First-principles data

Experiment gives O6Sr2TeZn (C2/m) a band gap of 4.14 eV (powder, 298 K, diffuse reflectance). Within r²SCAN, O6Sr2TeZn in C2/m, monoclinic is found to have a calculated bandgap of 2.42 eV. Within LDA, Al5Ru in P-62m, hexagonal is found to have a cell volume per atom of 14.4 Å^3/atom. CdMg3O4 in P-43m, cubic was studied in SevenNet-0 (machine-learned potential), where its polycrystalline longitudinal elastic wave velocity vl equals 6.432 km/s, its speed of sound (shear waves, polycrystal) equals 3.150 km/s and its ΘD (elastic) equals 443.3 K. Within r²SCAN, Hg5SSeTe3 in Cm, monoclinic is found to have an average nearest-neighbor distance around Hg (CN = 4) of 2.760 Å. Within r²SCAN, Ca3O6Se in R-3, rhombohedral is found to have a calculated bandgap of 3.72 eV. Within GGA-PBEsol, SnSi3S8 in P-4 is found to have a conduction-band effective mass of 0.66 m_e. Within r²SCAN+rVV10, Al2Pd in Fm-3m, cubic is found to have a cell volume per atom of 17.0 Å^3/atom. Within MACE-MPA-0 (machine-learned potential), BaGaLiSb2 in I-4m2, tetragonal is found to have an incompressibility of 30 GPa. CRu2YZn2 in P4/mmm, tetragonal was studied in HSE, where its lowest zone-centre optic mode frequency (negative when imaginary) equals 111.3 cm^-1. Ir2Mn in Cmmm, orthorhombic (+3.6% strain along [010], no Poisson relaxation) was studied in r²SCAN+rVV10, where its calculated bandgap equals 0.00 eV. AsIn3P2 in Imm2, orthorhombic was studied in LDA, where its speed of sound (shear waves, polycrystal) equals 2.493 km/s and its ΘD (elastic) equals 281.6 K. Within PET-MAD-S 1.6 (machine-learned potential), Mg3Si4Y2Zn in Fmmm, orthorhombic is found to have a ΘD (elastic) of 423.7 K.